Calculated properties

Experiment gives NiGa (Pm-3m) a volume of 12.02 Å³/atom (diffraction). When B2 NiGa (Pm3̄m) is calculated with PBEsol, the V/N is 12 Å³/atom.
Measurements on FeSe (P4/nmm) find a volume of 19.66 Å³/atom (295 K, diffraction). We ran r2SCAN on FeSe (P4/nmm) and found that its V/N is 22 Å³/atom.
When YTeBr (Pmmn) is calculated with r²SCAN+D4, the V/N is 35 Å³/atom.
When KLiBeF₄ (C2/c) is calculated with r²SCAN+rVV10, the V/N is 15 Å³/atom.
When Rb₂Ga₂As₂O₇ (P3̄m1) is calculated with HSE06, the V/N is 18 Å³/atom.
We ran r2SCAN on InAlSe₃ (R3m) and found that its V/N is 26 Å³/atom.
When Li₂BaCu₂Si₂ (R3̄m) is calculated with r2SCAN, the V/N is 19 Å³/atom.
Experiment gives KCoO2 (P4/nmm) a volume of 14.36 Å³/atom (diffraction). When KCoO₂ (P6₃/mmc) is calculated with r²SCAN+U, the V/N is 11 Å³/atom.
We ran r2SCAN on ScPtBe (Cmcm) and found that its V/N is 15 Å³/atom.
We ran r²SCAN+rVV10 on Li2CuAl (P42/mmc) and found that its V/N is 14 Å³/atom.
Experiment gives BaZrO3 (Pm-3m) a volume of 14.73 Å³/atom (diffraction). We ran HSE06+D3 on cubic BaZrO3 (Pm-3m) and found that its V/N is 14 Å³/atom.
When Li₂PtSi (P6₃/mmc) is calculated with r2SCAN, the V/N is 16 Å³/atom.
Experimentally, Ti5Te4 (I4/m) has a volume of 21.65 Å³/atom (diffraction). When Ti₅Te₄ (I4/m) is calculated with r²SCAN+rVV10, the V/N is 22 Å³/atom.
We ran r²SCAN+rVV10 on SiCH₂Br₂ (Cc) and found that its V/N is 20 Å³/atom.
We ran r2SCAN on Lu₃GaZr₂F₂₀ (P1) and found that its V/N is 16 Å³/atom.
When MgAlSi (P-62m) is calculated with r2SCAN, the V/N is 18 Å³/atom.
When GeBrF (P2₁2₁2₁) is calculated with r²SCAN+rVV10, the V/N is 24 Å³/atom.
When Sr₂PdC₃ (P3̄m1) is calculated with r2SCAN, the V/N is 21 Å³/atom.
When BaIrSi (P213) is calculated with r2SCAN, the V/N is 24 Å³/atom.
When In₂ZrBr₆ (P4/mnc) is calculated with r²SCAN+rVV10, the V/N is 31 Å³/atom.
When SrAu₂Ga₅ (P4mm) is calculated with r2SCAN, the V/N is 20 Å³/atom.
When Hg₅Al (P6₃/mmc) is calculated with r2SCAN, the V/N is 25 Å³/atom.
As measured, LiMoO2(PO4) (P21/c) has a volume of 12.47 Å³/atom (293 K, diffraction). We ran r2SCAN on LiMoO₂(PO₄) (P1) and found that its V/N is 13 Å³/atom.
When Zn(NO₃)₂ (Pa3̄) is calculated with r2SCAN, the V/N is 12 Å³/atom.